Calculated properties

DFT (PBE) run on (100)-oriented orthorhombic magnesium silicon nitride surface [Pna21], film thickness 13.3 Å finished: electron affinity = 2.59 eV
DFT (PBEsol) run on (11-20)-oriented WC-type tantalum(III) nitride surface, film thickness 7.3 Å finished: surface energy = 3.45 J/m2
DFT-LDA run on rhombohedral Al4C3 [R-3m], neutral Al vacancy (site 2 of 2), 28-atom cell finished: calculated widest gap near the Fermi level = 1.745 eV, calculated gap between filled and empty levels = 0.000 eV [experimental value: undoped Al4C3 (R-3m): band gap = 2.3 eV (single crystal, optical absorption)]
r2SCAN meta-GGA run on orthorhombic RuIn2 [Fddd], neutral Ru vacancy (VRu), 24 atoms/cell finished: density of states within about 0.4 eV of the Fermi level = 0.276 states/eV per atom
HSE06 hybrid DFT run on Bi2Te3 (dibismuth tritelluride), Te-site Sb (SbTe) (6-fold site) in a sheet, on 1 of 21 sublattice sites (remark: doubtful) finished: net spin moment of the cell = 1 μB
PET-OMAD-S (machine-learned potential) run on monoclinic Sb2PS2 [C2/m] finished: shear modulus (Hill average) = 24.88 GPa, Young's modulus (Hill average) = 60.73 GPa, highest zone-centre vibration of the computed cell = 423.3 cm⁻¹
r2SCAN+SOC run on (100)-oriented tetragonal ThSbTe surface [P4/nmm], film thickness 4.4 Å (remark: doubtful: it includes the strain energy of another functional's geometry) finished: surface energy = 0.62 J/m2
DFT (PBEsol) run on B4N3As [P3m1], C substituting for N (site 2 of 3), 16.7% C finished: density of states within about 0.4 eV of the Fermi level = 0.095 states/eV per atom
r2SCAN meta-GGA run on monoclinic Ti5NbN6 [C2/m], neutral C interstitial (C_{i}), 36 atoms/cell finished: density of states within about 0.4 eV of the Fermi level = 0.383 states/eV per atom
SevenNet-0 (machine-learned potential) run on triclinic Ge7Si5 [P1], neutral Si vacancy (VSi) (next to 4 Ge), in the germanium-rich limit, using a cell of 36 atoms finished: formation energy = 1.25 eV
DFT (PBE) run on MnGe [P213], (001) surface, 4.8 Å film finished: calculated band gap = 0.00 eV [experimental value: bulk MnGe (P213): band gap = 0 eV (a metal, no gap)]
rev-vdW-DF2 run on CdI2-type iron diiodide finished: volume = 30.4 Å³/atom